Calculated properties

ordered In0.125Ga0.375Al0.5N in Cm | PBEsol0 | calculated electronic band gap 4.0 eV
MgGeO2 in C2/m | DFT-LDA | calculated electronic band gap 2.1 eV
ordered In0.75Ga0.25 in Cmmm, -4.5% biaxial strain in the (100) plane | DFT-LDA | calculated electronic band gap 0.0 eV
B20 RuGe in P213 | PBE0@PBE (remark: doubtful: the step to a band edge, which was taken from another method's bands, may not hold here) | calculated electronic band gap 0.8 eV [measured: band gap = 0.15 eV (B20 cubic, ceramic, electrical resistivity)]